First-principles data

Calculations on SmNiO3 (space group Pnma) with PBE yield a bulk modulus B0 of 169 GPa. Measurements on it find a bulk modulus of 167 GPa (powder, synchrotron XRD in a diamond anvil cell).
Calculations on Bi3O3ClF2 (space group P4/nmm) with PBE yield a volume per atom of 17.3 Å³/atom.
With PBEsol+DMFT at 600 K with a fixed double counting, paramagnetic, we obtain for orthorhombic intermetallic ZrFe₆Ga₆ (space group Immm) an energy gap from paramagnetic DMFT of 0.0 eV, a correlation-induced mass enhancement calculated with DMFT of 3.9, a coefficient of the T-linear electronic heat capacity per formula unit in DMFT of 260.3 mJ/(mol K²), a largest instantaneous local magnetic moment along one axis from DMFT of 2.20 Bohr magnetons and a max. long-lived local moment mz (DMFT, PM phase) of 1.5 Bohr magnetons.
With r²SCAN, we obtain for GdRhIrSi2 (space group P4/nmm) a net spin moment of 0.00 μ_B/atom.
With r²SCAN, we obtain for tetragonal manganese cobalt boride MnCo₂B (space group I4̄) a formation energy of -0.15 eV/atom.
With a fit to the RPA's screening (on r²SCAN's bands), we obtain for monoclinic barium tin sulfide BaSnS₂ (space group P2₁/c) a screening wavenumber of 1.21 Å⁻¹.
With r²SCAN+U, we obtain for α-CoV₂O₆ a band-edge d-orbital character (lesser of donor at the valence edge and acceptor at the conduction edge) of 51 %.
With HSE06, we obtain for rhombohedral actinium aluminum chloride AcAlCl₆ (space group R3) a calculated band gap of 6.30 eV.